Y3Ge7 (Cmmm) | PBEsol | volume per atom: 19.9 Å³/atom
Cs2NaCoC6N6 (Fm-3m) | r2SCAN | volume per atom: 20.0 Å³/atom
V4Ni3 (P6/mmm) | LDA | volume per atom: 11.4 Å³/atom
ordered LaZnAl0.75In0.25 (Pm), under uniaxial strain of -2.25% in the [100] direction | HSE06 | volume per atom: 23.7 Å³/atom
C14H14Cl2N2O4Pt (C2/c), at a pressure of 6 GPa | PET-OMat-S+D3(BJ) (machine-learned potential) | volume per atom: 8.7 Å³/atom [expt.: C14H14Cl2N2O4Pt (C2/c) at ambient pressure: volume 10.99 Å³/atom (150 K, diffraction)]
SnPb2STe2 (C2/c) | r2SCAN | volume per atom: 31.3 Å³/atom
Nb4Al3 (I4/mmm) | PET-OMAD-S (machine-learned potential) | volume per atom: 17.1 Å³/atom
perovskite SrNbNO2 | vdW-DF | volume per atom: 13.7 Å³/atom
MnNi7 (P-6m2) | r2SCAN | volume per atom: 10.9 Å³/atom
SbSe2 (C2) | rev-vdW-DF2 | volume per atom: 27.0 Å³/atom
Mn6ZnSnN2 (P4/mmm) | r2SCAN | volume per atom: 13.1 Å³/atom
In3BAs4 (Amm2) | r2SCAN | volume per atom: 24.5 Å³/atom
CdO (Fm-3m), +0.8% (001) biaxial strain | PBEsol | volume per atom: 13.1 Å³/atom [expt.: unstrained CdO (Fm-3m): volume 12.95 Å³/atom (diffraction)]
Sc2FeZn4Ge2 (I4/mmm), ferromagnetic (001) sheets with alternating magnetization | PBEsol | volume per atom: 16.4 Å³/atom
ordered Hf0.5Zr0.25Ti0.25O2 (C2/m), +1.5% (001) biaxial strain | HSE06 | volume per atom: 12.1 Å³/atom
V2GaB (P63/mmc) | BEEF-vdW | volume per atom: 12.6 Å³/atom